Calculated properties

B2 MoW (space group Pm-3m, cubic) was studied in SevenNet-0 (machine-learned potential), where its volume equals 16.1 Å³ per atom. Pb2 Se1 Te1 (space group R-3m, rhombohedral) was studied in CHGNet 0.3.0 (machine-learned potential), where its volume equals 32.7 Å³ per atom. Within r²SCAN, CrTaO4 (space group I41md) is found to have a volume of 10.9 Å³ per atom. In2GaAl3P6 (space group P31m) was studied in SevenNet-0 (machine-learned potential), where its volume equals 22.5 Å³ per atom. Mo1 O6 W1 (space group P4mm, tetragonal) was studied in GGA-PBE, where its volume equals 14.5 Å³ per atom. Pb1 S1 Sn1 Te1 (space group Cm, monoclinic) was studied in SevenNet-0 (machine-learned potential), where its volume equals 30.2 Å³ per atom. Ag3 Cd1 (space group Pnnm, orthorhombic) was studied in MACE-MPA-0 (machine-learned potential), where its volume equals 18.7 Å³ per atom. Within SevenNet-l3i5 (machine-learned potential), Ga1 In1 P1 Sb1 (space group P3m1, trigonal) is found to have a volume of 28.4 Å³ per atom. Al3 Ga2 In1 P6 (space group Cm, monoclinic) was studied in GFN1-xTB (tight binding), where its volume equals 22.4 Å³ per atom. Within PET-OMat-S (machine-learned potential), Mg2In4SbAs (space group Cc) is found to have a volume of 26.7 Å³ per atom. CuO (space group P42/mmc) was studied in GGA-PBE, where its volume equals 11.2 Å³ per atom. When CuO (C2/c) is measured, the volume is 10.13 Å³/atom (diffraction). cubic perovskite PbSnO3 (space group Pm-3m) was studied in GGA-PBE, where its volume equals 13.9 Å³ per atom. In experiments on PbSnO3 (Fd-3m), the volume is 15.39 Å³/atom (diffraction). Within PET-OMat-S (machine-learned potential), hexagonal PdTe is found to have a volume of 22.0 Å³ per atom. Measurements on it find a volume of 21.17 Å³/atom (diffraction). Within MACE-MPA-0 (machine-learned potential), Ca1 O4 S1 (space group F-43m, cubic) is found to have a volume of 25.7 Å³ per atom. Measurements on Ca1 O4 S1 (Cmcm) find a volume of 12.73 Å³/atom (diffraction). Ge1 O4 Zr1 (space group F222, orthorhombic) was studied in vdW-DF-C09, where its volume equals 12.8 Å³ per atom. In experiments on Ge1 O4 Zr1 (I41/a), the volume is 10.41 Å³/atom (diffraction). D024 HfPd3 was studied in GGA-PBEsol, where its volume equals 15.5 Å³ per atom. Experimentally, HfPd3 (P63/mmc) has a volume of 15.57 Å³/atom (diffraction).